Ga2TeSe in Cm, #8, 2D sheet, 1L; HSE06@PBE; calculated minimum vertical band gap: 2.243 eV [lab value: GaTe0.5Se0.5 (alloy, monoclinic, C2/m): band gap 1.8 eV (nanostructure, photoluminescence)]
SiGe3(0 1 0) in Imm2, #44, 19.6 Å thick hydrogen-passivated film; LDA; calculated minimum vertical band gap: 0.183 eV